Computed values

crystal	space group	case	method	remark	result	experiment
AgNbO3	Fd-3m	-	r²SCAN+D3(BJ)	-	calculated band gap 1.3 eV	AgNbO3 (perovskite): band gap 2.7 eV (approximate value)
orthorhombic Na3Sb	Pmm2	ε_[010] = +2.4%, uniaxial	SCAN	-	calculated band gap 0.0 eV	unstrained Na3Sb (α, P63/mmc): band gap 1.1 eV
SnHfSe4	Cmmm	-	PBE	-	volume 27 Å³/atom	-
InB3N4	P-43m	-	vdW-DF2	-	volume 9 Å³/atom	-
rhombohedral InGa2AlO6	R3	ordering with R3 symmetry, 100% of pairs unlike	PBE0@PBE	-	calculated band gap 4.7 eV	-
Cd2SeTe	P4/nmm	started as Pmn21	MACE-MPA-0 (machine-learned potential)	doubtful: it includes the strain energy of another functional's geometry	energy relative to the P4/nmm structure 0.020 meV/atom	-
orthorhombic W4Ag	Fmmm	biaxial ε_∥ = +2.4%, (001) plane	LAK	-	calculated band gap 0.0 eV	-
rhombohedral InAl2GaO6	R3	-	LDA	-	formation energy -2.8 eV/atom	-
orthorhombic NbMoAl4	F222	-	SevenNet-l3i5 (machine-learned potential)	without LO-TO splitting	highest zone-center phonon 344 cm-1	-
cubic Co2FeIn	Fm-3m	keeping the Co2FeAl lattice	LAK	-	mean Fermi velocity 5.862 10⁵ m/s; largest spin moment on one atom 2.942 μB	-
monoclinic YNbO4	P21/c	biaxial ε_∥ = -0.5%, (100) plane	PBEsol	-	longest distance from Nb to its first shell of neighbours 2.033 Å; strain normal to the (100) plane 0.433 %	-
trigonal NbW3CN3	P3m1	keeping the VW3CN3 lattice	PBEsol	-	mean distance to the nearest neighbour 2.142 Å; mean distance from the Nb site to its 6 nearest neighbours 2.200 Å	-
monoclinic WP2	-	ε_[100] = -1.5%, uniaxial	PET-OMat-S (machine-learned potential)	-	energy relative to the unstrained cell 3.224 meV/atom; uniaxial stress, positive in tension -4.809 GPa	-
hexagonal NbHfTe4	P-6m2	keeping the NbReTe4 lattice	rev-vdW-DF2	-	calculated band gap 0.0 eV	-
A15 Nb3Ir	-	biaxial ε_∥ = -2.4%, (001) plane	PBEsol	doubtful: the k-mesh, or the interpolation on it, may be too coarse	density of states within about 0.2 eV of the Fermi level 0.668 states/eV per atom	-
19H-SiC	P3m1	+2% biaxial strain in the (10-10) plane	PBE	-	energy relative to the unstrained cell 12.65 meV/atom; mean in-plane stress, positive in tension 9.973 GPa	-
orthorhombic SnGe	Pmma	ε_[100] = -1.6%, uniaxial	LAK	-	volume 31 Å³/atom	-
hexagonal HgBe2S3	P63mc	-	r2SCAN	-	calculated band gap 1.4 eV	-
monoclinic HgZn3Te4	Cm	-	PBEsol	-	mean distance from the Te site to its 4 nearest neighbours 2.673 Å	-
orthorhombic MgMnV4O8	Imm2	-	PBE+U	-	volume 11 Å³/atom	-
α-GeS	-	under biaxial strain of +3.6% in the (100) plane, other dimensions fixed	rev-vdW-DF2	-	mean distance to the nearest neighbour 2.450 Å; shortest distance from S to its first shell of neighbours 2.450 Å; longest distance from S to its first shell of neighbours 2.502 Å	-
tetragonal Cu2CdGeTe4	I-4	-	RPBE	doubtful: it includes the strain energy of another functional's geometry	formation energy -0.2 eV/atom	-
orthorhombic PtCu	Pmmn	-	TPSS	-	density of states within about 0.2 eV of the Fermi level 0.770 states/eV per atom; mean Fermi velocity 3.655 10⁵ m/s	-
WAsBr	-	2D sheet, both in-plane lattice constants changed by +1%	BLYP	doubtful	electron affinity 4.8 eV	-
rhombohedral Ir4GeSi3	R3	-	PBE	-	formation energy -0.4 eV/atom	-
rutile SnO2	P42/mnm	-	HSE06@PBE	-	calculated smallest direct gap 2.723 eV	band gap 3.8 eV (rutile, powder, UV-vis-NIR diffuse reflectance)
orthorhombic In2Ga3AlSb6	Pmm2	-	PBE	-	volume 33 Å³/atom	-
L10 NiFe	-	pressure: 5 GPa	PBE	-	density of states within about 0.2 eV of the Fermi level 0.632 states/eV per atom; mean Fermi velocity 4.681 10⁵ m/s; spin polarisation near the Fermi level -37.54 %; largest spin moment on one atom 2.593 μB	NiFe (alloy, Fm-3m) at ambient pressure: ordered moment 2.6 μB (for Fe, neutron diffuse scattering)
orthorhombic SnSi3O8	Immm	-	PBE	without LO-TO splitting	highest zone-center phonon 887 cm-1	-
monoclinic Hf3ZrSe8	C2/m	-	r²SCAN+D3(BJ)	doubtful	electron effective mass 0.48 m_e	-
hexagonal HfB2	-	-	PET-MAD-S 1.6 (machine-learned potential)	-	shear modulus (Hill average) 208.2 GPa; Young's modulus (Hill average) 457.1 GPa; elastic constant C11 457.9 GPa; elastic constant C12 3.27 GPa; elastic constant C13 92.85 GPa; elastic constant C33 414.5 GPa	shear modulus 228 GPa, Young's modulus 500 GPa (AlB2 type)
cubic Ta6AlSb	Pm-3	-	PET-OMAD-S (machine-learned potential)	-	shear modulus (Hill average) 80.05 GPa; Young's modulus (Hill average) 209.0 GPa; elastic constant C11 333.2 GPa; elastic constant C12 102.2 GPa; elastic constant C44 62.41 GPa; Poisson's ratio (Hill average) 0.306	-